stannite CZGSe by r²SCAN → cell volume per atom 22 Å3/atom; vs measured: volume = 21.73 Å³/atom (diffraction)
antifluorite diberyllium boride (No. 225) by SCAN → E_f 0.0 eV/atom; vs measured: formation enthalpy = -16.7 kcal/mol (298 K)
K2Mo3O10 (C2/c) by HSE06+D3 → cell volume per atom 16 Å3/atom; vs measured: volume = 16.02 Å³/atom (diffraction)
YbPO4 (I41/amd) by r²SCAN+rVV10 → cell volume per atom 11 Å3/atom; vs measured: volume = 11.52 Å³/atom (diffraction)
potassium trihydrogen selenite (No. 60) by rVV10 → E_f -1.1 eV/atom; vs measured: formation enthalpy = -1329.1 kJ/mol (polycrystal, 298.15 K, solution calorimetry)
InKO6Te2 (No. 62) by HSE06, corrected for spin-orbit coupling → E_f -1.3 eV/atom
Rh2Sm (No. 227) by PBE0 (remark: 4f moments left out) → magnetic moment 0.0 μB/atom; vs measured: saturation moment per atom = 0.177 μB (cubic Laves)
Cs2HgSe8Sn3 (No. 19) by PBEsol → E_f -0.6 eV/atom
rock-salt strontia (No. 225) by optB88-vdW (remark: without LO-TO splitting) → highest optical phonon frequency at Γ 213 1/cm; vs measured: highest zone-centre phonon = 227 cm⁻¹ (infrared dielectric response)
stibnite antimony(III) sulfide (No. 62) by HSE06 → unit-cell edge length a 12.105 Å, lattice parameter b 3.823 Å, unit-cell parameter c 11.388 Å; vs measured: a = 11.311, b = 3.839, c = 11.223 Å (diffraction, on the paper's own axes)
LiInS2 (Pna21), on the r2SCAN structure by PBE0 → calculated E_g 4.0 eV; vs measured: band gap = 3.57 eV (orthorhombic wurtzite-type (beta-NaFeO2 type), single crystal, 300 K, optical absorption edge)
vanadium trichloride (No. 148) by LAK → local spin moment on V 1.76 μB
beta-Bi2Mo2O9, at the r2SCAN+D4 geometry by r²SCAN → electronic dielectric constant 4.96
chalcopyrite cadmium germanium diarsenide (No. 122) by HSEsol → cell volume per atom 25 Å3/atom
Ca12Al14O33 (I-4) by optB86b-vdW (remark: without LO-TO splitting) → highest optical phonon frequency at Γ 911 1/cm
BaEr2CuO5 (Pnma) by r²SCANh (remark: 4f levels left out) → calculated minimum direct energy gap 3.01 eV